| formula | space group | system | theory | remark | result | experimental value |
|---|---|---|---|---|---|---|
| ordered Mg0.5Zn0.5O | P3m1 | ε_biax = +3% in the (11-20) plane | GLLB-SC | - | theoretical band gap 3.70 eV | Mg0.5Zn0.5O (alloy, P63mc): band gap = 4.5 eV (film) |
| ZnCd2MgTe4 | Cm | [100]–[010] shear strain: +4.5% | DFT (r2SCAN) | - | electron band mass 0.13 m_0 | - |
| ordered AlP0.8As0.2 | I-4 | - | GFN1-xTB (tight binding) | - | bulk elastic modulus 70 GPa | - |
| SnNaP | P6_3mc | - | DFT (PBEsol) | - | bulk elastic modulus 34 GPa | - |
| Zn7S4Se3 | R3m | - | Stillinger-Weber (force field) | - | bulk elastic modulus 84 GPa | - |
| YLa3O6 | P3m1 | - | DFT (PBE) | doubtful | electron band mass 1.62 m_0 | - |
| zincblende GaN | - | - | GW (G₀W₀@PBE) | - | theoretical band gap 2.62 eV | band gap = 3.24 eV (zincblende, 300 K, direct) |
| AlCsSiO4 | Pna2_1 | [010]–[001] shear strain: +3.6% | DFT (PBEsol) | - | strain energy E_s 2.944 meV atom⁻¹; τ_shear 1.607 GPa | - |
| Cs4SeS4 | P-43m | +4.5% biaxial strain in the (111) plane, other dimensions held | AM05 | - | theoretical minimum direct band gap 1.564 eV | - |
| TaNb3O8 | Cmmm | -1% uniaxial strain along [001] | DFT (PBE) | - | D(E) averaged from about 0.4 eV below to about 0.4 eV above E_F 0.431 states/eV per atom | - |
| PtMoS4 | P-6m2 | +1.6% [11-20] uniaxial strain | PBE+D3(BJ) | - | cell length c 11.72 Å; calculated density 6.444 g/cc; average distance from each atom to its closest neighbor 2.414 Å; d_min(S–first shell) 2.411 Å; maximum first-shell bond length around sulfur 2.436 Å; mean strain normal to the load axis -0.429 % | - |
| GeSi4C4Sn | P3m1 | ε_biax = +0.8% in the (11-20) plane | DFT (PBE) | - | D(E) averaged from about 0.2 eV below to about 0.2 eV above E_F 0.142 states/eV per atom; strain energy E_s 1.628 meV atom⁻¹; average in-plane normal stress (+ tensile, − compressive) 2.656 GPa | - |
| SiSe2 | C2 | ε_biax = +1% in the (001) plane | DFT (PBEsol) | - | unit-cell edge length a 8.788 Å; lattice parameter b 10.18 Å; cell length c 8.486 Å; calculated density 3.307 g/cc; average distance from each atom to its closest neighbor 2.297 Å; d_min(Si–first shell) 2.275 Å | unstrained SiSe2 (Ibam): density = 3.65 g/cm³ |
| HgF2 | Fm-3m | - | DFT (PBEsol) | - | average volume per atom 14.2 Å^3/atom | volume = 14.17 Å³/atom (diffraction) |
| VSe2 | P-3m1 | - | TPSS | - | D(E) averaged from about 0.2 eV below to about 0.2 eV above E_F 0.518 states/eV per atom; average Fermi velocity 3.579 10⁵ m/s; spin polarization around the Fermi energy -1.76 %; max. atomic spin moment m_s 0.688 μ_B | - |
| Sn2SO | - | freestanding sheet, in-plane ε_xx = ε_yy = -1% | PBE+D3(BJ) | doubtful | ionisation energy 4.92 eV | - |
| TiZr2N3 | P2/m | - | PET-OMAD-S (machine-learned potential) | without LO-TO splitting | highest optical phonon frequency at Γ 604 cm^-1 | - |
| Ga4Al4N7Sb | Cm | - | PET-OMat-S (machine-learned potential) | - | ΔH_f -0.61 eV atom⁻¹ | - |
| NaNi3F7 | Imma | - | PBE+U | - | total magnetic moment per atom 0.00 μ_B/atom | - |
| AgPtRu2 | P3m1 | ε_biax = -3% in the (0001) plane | DFT (PBE) | - | D(E) averaged from about 0.4 eV below to about 0.4 eV above E_F 0.675 states/eV per atom | - |
| InSb3Se2Te4 | Cm | - | DFT (PBEsol) | - | calculated density 6.423 g/cc; average distance from each atom to its closest neighbor 2.877 Å; unit-cell edge length a 19.83 Å; lattice parameter b 4.178 Å; cell length c 7.257 Å; conventional unit-cell parameter β 99.02 ° | - |
| MoTe4Br | P-1 | under an applied pressure of 1 GPa | DFT (LDA) | doubtful | electron band mass 0.38 m_0 | - |
| Ti2SiTe6 | C2/m | ε_biax = -2% in the (001) plane | PBE+D3(BJ) | - | unit-cell edge length a 19.74 Å; lattice parameter b 3.556 Å; cell length c 6.414 Å; calculated density 6.566 g/cc; average distance from each atom to its closest neighbor 2.705 Å; d_min(Ti–first shell) 2.719 Å | - |
| InBiSe2Te | R3m | - | PET-OMAD-S+D3(BJ) (machine-learned potential) | - | single-crystal elastic constant C44 17.58 GPa; Poisson's ratio (Voigt–Reuss–Hill average) 0.345 | - |
| TiW | Cmmm | +3.6% uniaxial strain along [001], other dimensions held | EAM (force field) | without LO-TO splitting | highest optical phonon frequency at Γ 248 cm^-1 | - |
| Zn2SeTe | P3m1 | +2% biaxial strain in the (0001) plane | PBEsol+D3 | - | average volume per atom 25.9 Å^3/atom | - |
| ordered Sc0.5In0.5N | P4/mmm | - | DFT (PBEsol) | - | single-crystal elastic constant C33 309.7 GPa; single-crystal elastic constant C44 129.9 GPa | - |
| NaCu3O2 | R-3m | - | DFT (PBE) | - | directional harmonic mean hole mass ⟨1/m_h*⟩⁻¹ 0.832 m_0 | - |
| scheelite-type WSrO4 | - | - | DFT (r2SCAN) | - | theoretical minimum direct band gap 4.966 eV | - |
| ordered Zr0.25Ti0.75N | Imma | - | DFT (r2SCAN) | doubtful: it includes the strain energy of another functional's geometry | total-energy difference E − E(ordered P4/mmm) 0.667 meV atom⁻¹ | - |
| TiO2 | Fd-3m | +2.4% biaxial strain parallel to (001), zero out-of-plane strain | LAK | - | strain energy E_s 17.65 meV atom⁻¹; average in-plane normal stress (+ tensile, − compressive) 4.514 GPa | - |
| TiSiO4 | Imm2 | - | DFT (r2SCAN) | - | theoretical band gap 4.41 eV | - |